In experiments on CsAu (Pm-3m), a = 4.262 Å (diffraction). Calculations on CsCl-type CsAu (space group Pm-3m) with AM05 yield a lattice constant a of 4.272 Å.
Experiment gives Ir2Ce (Fd-3m) a = 7.571 Å (C15 Cu2Mg type). With vdW-DF-cx, we obtain for C15 Laves phase Ir2Ce a lattice constant a of 7.544 Å.
As measured, CeS (Fm-3m) has a = 5.79 Å (cubic). Calculations on rocksalt CeS with r2SCAN+rVV10 yield a lattice constant a of 5.780 Å.
In the lab, FeSO4 (Pnma) shows a = 8.704, b = 6.801, c = 4.787 Å (293 K, diffraction, on the paper's own axes). Calculations on β-FeSO4 with r2SCAN yield a lattice constant a of 8.704 Å, a lattice constant b of 6.787 Å and a lattice constant c of 4.795 Å.
In experiments on Cs5P5Se12 (P-4), a = 13.968, c = 7.546 Å (292 K, diffraction). Calculations on Cs5P5Se12 (space group P-4) with vdW-DF2 yield a lattice constant a of 14.437 Å and a lattice constant c of 7.790 Å.
Measurements on HgSO4 (Pmn21) find a = 6.572, b = 4.778, c = 4.812 Å (diffraction, on the paper's own axes). With r2SCAN, we obtain for HgSO4 (space group Pmn21) a lattice constant a of 6.627 Å, a lattice constant b of 4.797 Å and a lattice constant c of 4.849 Å.
As measured, PtTe (R-3m) has a = 3.958, c = 19.819 Å (295 K, powder X-ray diffraction). Calculations on PtTe (space group R-3m) with optB86b-vdW yield a lattice constant a of 3.990 Å and a lattice constant c of 20.152 Å.
When HfCs2F6 (P-3m1) is measured, a = 6.39, c = 5 Å (hexagonal, powder, X-ray diffraction card). With RPBE, we obtain for HfCs2F6 (space group P-3m1) a lattice constant a of 6.713 Å and a lattice constant c of 5.485 Å.
In experiments on CrSmO3 (Pnma), a = 5.482, b = 7.632, c = 5.363 Å (orthorhombic perovskite, Pnma setting, powder XRD, on the paper's own axes). With HSEsol, we obtain for orthorhombic CrSmO3 a lattice constant a of 5.470 Å, a lattice constant b of 7.559 Å and a lattice constant c of 5.293 Å.
In experiments on VSi2 (P6422), a = 4.56, c = 6.36 Å (C40). With rev-vdW-DF2, we obtain for C40 VSi2 a lattice constant a of 4.559 Å and a lattice constant c of 6.357 Å.
Experiment gives GdFeO3 (Pnma) a = 5.609, b = 7.669, c = 5.349 Å (diffraction, on the paper's own axes). With optB88-vdW, we obtain for GdFeO3 (space group Pnma) a lattice constant a of 5.667 Å, a lattice constant b of 7.653 Å and a lattice constant c of 5.335 Å.
Measurements on Mg2Ge (Fm-3m) find a = 6.37 Å (C1). Calculations on antifluorite Mg2Ge (space group Fm-3m) with revPBE yield a lattice constant a of 6.470 Å.
With PBE, we obtain for β-MgMoO4 (space group C2/m) a lattice constant a of 10.407 Å, a lattice constant b of 9.421 Å and a cell angle β of 106.48 degrees.
Experimentally, CuSO4·5H2O (P-1) has a = 5.968, b = 6.096, c = 10.637 Å (single crystal, 100 K, single-crystal X-ray diffraction, on the paper's own axes). With r2SCANh, we obtain for CuSO4·5H2O (space group P-1) a lattice constant a of 5.952 Å, a lattice constant b of 6.035 Å, a lattice constant c of 10.666 Å, a cell angle α of 77.32 degrees, a cell angle β of 82.38 degrees and a cell angle γ of 72.68 degrees.
When BiO4I (Pca21) is measured, a = 5.658, b = 11.039, c = 5.748 Å (296 K, diffraction, on the paper's own axes). Calculations on BiO4I (space group Pca21) with r2SCANh yield a lattice constant a of 5.651 Å, a lattice constant b of 11.117 Å and a lattice constant c of 5.732 Å.
In experiments on AlTa2C (P63/mmc), a = 3.07, c = 13.8 Å (MAX phase). With r2SCANh, we obtain for AlTa2C MAX phase (space group P63/mmc) a lattice constant a of 3.077 Å and a lattice constant c of 13.878 Å.
In experiments on La2S3 (Pnma), a = 7.66, b = 4.22, c = 15.95 Å (diffraction, on the paper's own axes). With PBE0, we obtain for La2S3 (space group Pnma) a lattice constant a of 7.596 Å, a lattice constant b of 4.147 Å and a lattice constant c of 15.881 Å.
In the lab, TaCl4 (C2/m) shows a = 11.898, b = 6.775, c = 8.145 Å (diffraction cell quoted from ICSD 402406, on the paper's own axes). With revTPSS, we obtain for TaCl4 (space group C2/m) a lattice constant a of 14.658 Å, a lattice constant b of 6.767 Å, a lattice constant c of 9.446 Å and a cell angle β of 129.99 degrees.
Calculations on zincblende BSb with B3LYP yield a lattice constant a of 5.291 Å.
In experiments on Al3Na5F14 (P4/mnc), a = 7, c = 10.39 Å (chiolite, powder, 298 K, X-ray diffraction). With vdW-DF-cx, we obtain for chiolite Al3Na5F14 a lattice constant a of 7.049 Å and a lattice constant c of 10.538 Å.
Calculations on AlCaSiN3 (space group Cc) with RPBE yield a lattice constant a of 9.981 Å, a lattice constant b of 5.732 Å, a lattice constant c of 5.111 Å and a cell angle β of 90.07 degrees.
In the lab, ZnF2 (P42/mnm) shows a = 4.72, c = 3.14 Å (rutile). With r2SCAN+D3, we obtain for rutile ZnF2 (space group P42/mnm) a lattice constant a of 4.689 Å and a lattice constant c of 3.122 Å.
In the lab, PbCsBr3 (Pnma) shows a = 5.874 Å (perovskite, on the paper's own axes). With LAK, we obtain for orthorhombic PbCsBr3 (remark: it relaxed far from the starting structure) a lattice constant a of 8.625 Å, a lattice constant b of 11.884 Å and a lattice constant c of 8.050 Å.
When EuVO4 (I41/amd) is measured, a = 7.19, c = 6.33 Å (ZrSiO4 type). With B3LYP, we obtain for EuVO4 (space group I41/amd) a lattice constant a of 7.302 Å and a lattice constant c of 6.402 Å.
In experiments on La3Si2 (P4/mbm), a = 7.87, c = 4.5 Å. With r2SCAN+rVV10, we obtain for La3Si2 (space group P4/mbm) a lattice constant a of 7.924 Å and a lattice constant c of 4.446 Å.
In the lab, AlSrLiF6 (P-31c) shows a = 5.084, c = 10.21 Å (LiCaAlF6 type). Calculations on colquiriite-type AlSrLiF6 with vdW-DF3-opt2 yield a lattice constant a of 5.088 Å and a lattice constant c of 10.255 Å.
Calculations on Cs2PdSe8 (space group I41/acd) with PBE0 yield a lattice constant a of 15.251 Å and a lattice constant c of 13.407 Å.
Experiment gives Cs3Cu2I5 (Pnma) a = 10.147, b = 11.675, c = 14.386 Å (diffraction, on the paper's own axes). Calculations on Cs3Cu2I5 (space group Pnma) with r2SCAN+D4 yield a lattice constant a of 10.202 Å, a lattice constant b of 11.665 Å and a lattice constant c of 14.299 Å.
With AM05, we obtain for In2Na2GeSe6 (space group Cc) a lattice constant a of 12.670 Å, a lattice constant b of 8.402 Å, a lattice constant c of 12.942 Å and a cell angle β of 108.30 degrees.
When IrSi3 (P63mc) is measured, a = 4.354, c = 6.628 Å (hexagonal IrSi3 type, powder). Calculations on IrSi3 (space group P63mc) with r2SCAN0 yield a lattice constant a of 4.693 Å and a lattice constant c of 6.294 Å.
Experiment gives CsCuZrS3 (Cmcm) a = 3.781 Å (single crystal, 293 K, single-crystal X-ray diffraction, on the paper's own axes). With r2SCAN0, we obtain for CsCuZrS3 (space group Cmcm) a lattice constant a of 3.783 Å, a lattice constant b of 15.459 Å and a lattice constant c of 9.846 Å.
Experiment gives Co2Sr2O5 (Ima2) a = 5.47, b = 5.574, c = 15.745 Å (brownmillerite, on the paper's own axes). With rev-vdW-DF2, we obtain for brownmillerite-type Co2Sr2O5 (space group Ima2) a lattice constant a of 16.232 Å, a lattice constant b of 5.394 Å and a lattice constant c of 5.325 Å.